Computed values

- MoN2W2Zr in Amm2: GGA-PBEsol lowest zone-centre optic mode frequency (negative when imaginary) -30.49 cm-1
- AuCuHfZn in F-43m: r²SCAN lowest zone-centre optic mode frequency (negative when imaginary) 106.3 cm-1
- Br3ClS4Ti2 in P1, keeping the Hf2S4Br3Cl lattice: SevenNet-0+D3(BJ) (machine-learned potential) lowest zone-centre optic mode frequency (negative when imaginary) 43.54 cm-1
- I6Pb2Sn in R-3m: LDA lowest zone-centre optic mode frequency (negative when imaginary) 14.89 cm-1
- InGa3NAs3 in Pm, +1% biaxial strain in the (010) plane: SevenNet-0 (machine-learned potential) lowest zone-centre optic mode frequency (negative when imaginary) 41.19 cm-1
- InAl5AsSb5 in P3m1, at 1.5 GPa: GGA-PBEsol lowest zone-centre optic mode frequency (negative when imaginary) 29.29 cm-1
- 2H-CuO2Y in P63/mmc, P = 5 GPa: r²SCAN lowest zone-centre optic mode frequency (negative when imaginary) 28.74 cm-1, lattice thermal conductivity at 300 K, averaged over x, y and z 13.11 W m-1 K-1, phonon thermal conductivity perpendicular to the c-axis at 300 K 13.63 W m-1 K-1, lattice thermal conductivity κL along c at 300 K 12.08 W m-1 K-1, Tr(κL)/3 at 300 K with zero isotopic mass variance 13.22 W m-1 K-1
- Mo2CoB2 in Immm, -0.5% biaxial strain in the (001) plane: r²SCAN lowest zone-centre optic mode frequency (negative when imaginary) 222.9 cm-1
- CaClI in C2/m, +1.5% uniaxial strain parallel to [001]: SevenNet-l3i5+D3(BJ) (machine-learned potential) lowest zone-centre optic mode frequency (negative when imaginary) 37.16 cm-1
- ZnS in R3m: GGA-PBEsol lowest zone-centre optic mode frequency (negative when imaginary) 56.01 cm-1
- GePb2SSe2 in Imm2: SevenNet-l3i5 (machine-learned potential) lowest zone-centre optic mode frequency (negative when imaginary) -101.9 cm-1
- Bi2CaMg2 in P-3m1, +1.5% equibiaxial strain in (0001): GGA-PBEsol lowest zone-centre optic mode frequency (negative when imaginary) 55.87 cm-1, lattice thermal conductivity at 300 K, averaged over x, y and z 3.748 W m-1 K-1, phonon thermal conductivity perpendicular to the c-axis at 300 K 3.737 W m-1 K-1, lattice thermal conductivity κL along c at 300 K 3.770 W m-1 K-1, Tr(κL)/3 at 300 K with zero isotopic mass variance 3.765 W m-1 K-1; vs measured: unstrained Bi2CaMg2 (P-3m1): thermal conductivity = 2.91 W/(m K) (polycrystal, 295 K, less the electrons' part, measured total less Wiedemann-Franz electronic part); unstrained Bi2CaMg2 (P-3m1): thermal conductivity = 2.9 W/(m K) (polycrystal, 302 K, less the electrons' part)